Computed values

Task: estimate the HSE06@PBE result for rock-salt gallium nitride.
Answer: calculated bandgap 1.64 eV
As measured, GaN (phase not stated) has a band gap of 3.4 eV (direct, approximate).

Q: What does PBE+D3(BJ) give for a sheet of HfSnSe4 [C2/m] (1 layer)?
A: The directional harmonic mean hole mass ⟨1/mh*⟩⁻¹ is 0.267 m_0.

Task: estimate the HSE03 result for a sheet of indium monoselenide [R3m, rhombohedral] (thickness 1 layer).
Answer: VBM depth below vacuum 6.40 eV

Task: estimate the PBE result for a (110)-oriented β-lithium antimonide surface (18.5 Å slab).
Answer: VBM depth below vacuum 3.89 eV
In the lab, Li3Sb (α, Na3As type, P63/mmc) shows an ionisation energy of 3.9 eV (photoemissive threshold).

Q: What does r²SCAN give for a (110)-oriented MgAgAs-type YAuPb surface (7.1 Å slab)?
A: The work function Φ is 4.11 eV.

Task: estimate the LDA result for TaMoS₄ [P6̄m2, hexagonal] (remark: doubtful).
Answer: DOS within ~0.4 eV of EF 0.337 states/eV per atom

Task: estimate the PBEsol result for scandium aluminate [R3c, rhombohedral].
Answer: volume 9.8 Å^3/atom
When ScAlO3 (Pnma) is measured, the volume is 9.30 Å³/atom (293 K, diffraction).

Task: estimate the r²SCAN result for a Sn_Co center in KCoO₂ [Cmme, orthorhombic] (1/8 substitution) (remark: doubtful: it includes the strain energy of another functional's geometry).
Answer: energy of substitution -0.20 eV

Q: What does LDA give for a (100)-oriented Fe₂Co surface [Fmmm, orthorhombic] (5.6 Å slab) (remark: doubtful: it includes the strain energy of another functional's geometry)?
A: The specific surface energy is 3.51 J m-2.

Q: What does PET-OMat-S (machine-learned potential) give for PdPt₃S₄ [Fmmm, orthorhombic]?
A: The volume is 19.1 Å^3/atom.

Q: What does PBE give for a neutral Y_Ta center (site 1 of 2) in LaYTa₂O₈ [P2, monoclinic] (pure-element reservoirs, 24-atom supercell) (remark: doubtful)?
A: The E_f is 3.92 eV.

Task: estimate the r²SCAN result for a (110)-oriented Na₂CdSi surface [F4̄3m, cubic] (9.9 Å slab) (remark: doubtful).
Answer: DOS within ~0.2 eV of EF 0.039 states/eV per atom

Q: What does PBEsol+D3(BJ) give for a (112̄0)-oriented wurtzite indium arsenide surface [P6₃mc, hexagonal] (6.4 Å slab) (remark: doubtful: it includes the strain energy of another functional's geometry)?
A: The specific surface energy is 0.76 J m-2.
As measured, InAs (F-43m) has a surface energy of 0.43 J/m² (single crystal, (110) face, indentation).

Task: estimate the PET-OMat-S (machine-learned potential) result for a (112̄0)-oriented CoNiSi₄ surface [R3̄m, rhombohedral] (7.5 Å slab).
Answer: specific surface energy 1.46 J m-2

Q: What does PET-OMAD-S (machine-learned potential) give for a P_Sb center in Au₅Sb [R32, rhombohedral] (1/4 substitution)?
A: The energy of substitution is 0.72 eV.

Q: What does PET-OMat-S+D3(BJ) (machine-learned potential) give for MgCdHgZnTe4 [C2]?
A: The excess enthalpy over a mechanical mixture of I4̄ Cd₂HgZnTe₄ and I4̄ Mg₂HgZnTe₄ is 0.352 meV atom⁻¹.